First-principles data

Within SevenNet-0 (machine-learned potential), CrTi₃N₄ [R3̄m, #166] is found to have a VRH shear modulus G of 81.51 GPa, a Hill-averaged Young's modulus of 222.8 GPa, an elastic stiffness c11 of 388.8 GPa, an elastic stiffness c12 of 229.7 GPa, an elastic stiffness c13 of 219.8 GPa and an elastic stiffness c33 of 393.5 GPa.
Pt₃IrZr₂Si₄ [P4̄m2, #115] was studied in r²SCAN+rVV10, where its density of states within about 0.2 eV of the Fermi energy equals 0.162 states/eV per atom.
Within PBEsol, SnGe2O4 [Pmc21] is found to have an E_form of -1.49 eV/atom.
C₁₄H₁₄Cl₂N₂OZn [P1̄, #2] (at p = 3 GPa) was studied in rVV10 (remark: doubtful: the cell isn't fully relaxed), where its V/N equals 9.1 A^3/atom. When C14H14Cl2N2OZn (P-1) at ambient pressure is measured, the volume is 11.29 Å³/atom (293 K, diffraction).
CrLiKO₄ [I4̄, #82] was studied in PBEsol, where its E_form equals -2.05 eV/atom.
hexagonal Ge2Sb2Te5 [P-3m1] was studied in r²SCAN+rVV10, where its V/N equals 30.3 A^3/atom.
Within PBEsol, Lu₅SbBi₄ [I4/m, #87] is found to have a density of states within about 0.2 eV of the Fermi energy of 0.159 states/eV per atom.
ZnPb₃S₄ [P4/mmm, #123] was studied in r²SCAN, where its orientationally averaged effective hole mass (harmonic average) equals 0.167 m₀.
AlFeCu₂O₄ [P3̄1m, #162] was studied in MACE-MPA-0 (machine-learned potential), where its V/N equals 11.2 A^3/atom.
ReV [R3̄m, #166] was studied in LDA, where its density of states within about 0.2 eV of the Fermi energy equals 0.903 states/eV per atom and its Fermi velocity averaged over the Fermi surface equals 5.105 10⁵ m/s.
Within vdW-DF2, Ti3TaAl2C2 [P-3m1] is found to have an E_form of -0.68 eV/atom.
Within PET-MAD-S 1.6 (machine-learned potential), PtCu₃RuTa [Cm, #8] (Cm-ordered, unlike-pair fraction 42%) is found to have a V/N of 13.4 A^3/atom.
InPtTi₆ [Pm3̄, #200] (at p = 1.5 GPa) was studied in r²SCAN, where its cell parameter a equals 5.103 Å, its calculated density equals 7.462 g/cm3 and its mean nearest-neighbour distance equals 2.549 Å.
Within PBEsol, AlInO₃ [R3c, #161] (-1% isotropic strain within the (101̄0) plane) is found to have a lowest ω_opt(Γ) (< 0 if imaginary) of 143.8 cm⁻¹, an average electronic part of the relative permittivity of 4.258 and a long-wavelength index of refraction (isotropic average) of 2.063.
C₅H₅NTe₃ [P1̄, #2] (at p = 1.5 GPa) was studied in PET-MAD-S 1.6+D3(BJ) (machine-learned potential), where its V/N equals 13.5 A^3/atom.
C₆H₂Cl₂N₂O [P2₁2₁2₁, #19] was studied in r²SCAN+D3(BJ), where its theoretical energy gap equals 2.17 eV.
Within vdW-DF-cx, CaSnAs2O8 [C2/m] is found to have a V/N of 13.4 A^3/atom.
Within PBEsol, Nb2CrMn3Ir6 [C2/m] (remark: doubtful) is found to have a density of states within about 0.4 eV of the Fermi energy of 0.738 states/eV per atom, a DOS spin polarization near E_F of -25.16 % and a highest spin magnetic moment among all atomic sites of 2.212 μ_B.
Within HSE06, VNbZr₂O₈F₂ [Cm, #8] is found to have an E_form of -3.15 eV/atom.
AlHg₂CuTe₄ [Pmn2₁, #31] was studied in r²SCAN, where its optical absorption threshold at 10 per micron equals 1.841 eV, its power reflection coefficient at 589 nm equals 38.53 %, its n at 589 nm equals 3.922, its n at 193 nm equals 1.541 and its imaginary part of the refractive index at 193 nm equals 2.094.
In₂Ag₄Ca₃ [C2/m, #12] (uniaxial strain ∥ [100]: -2.4%) was studied in PBEsol, where its density of states within about 0.2 eV of the Fermi energy equals 0.549 states/eV per atom, its E_strained − E_unstrained equals 1.627 meV/atom and its uniaxial stress σ (positive in tension) equals -0.962 GPa.
Within r²SCAN, Ag₁₀Mn [C2/m, #12] (at the lattice parameters of MnPd₁₀) is found to have a density of states within about 0.4 eV of the Fermi energy of 0.258 states/eV per atom, a DOS spin polarization near E_F of -10.58 % and a highest spin magnetic moment among all atomic sites of 4.059 μ_B.
Within MACE-MPA-0+D3(BJ) (machine-learned potential), C7H8N4Te [P21] is found to have a VRH shear modulus G of 6.59 GPa, a Hill-averaged Young's modulus of 17.59 GPa and a Voigt-Reuss-Hill Poisson ratio ν_VRH of 0.335.
Within HSE06, WMo₃Ni₄Se₁₆ [C2, #5] is found to have a theoretical energy gap of 0.00 eV.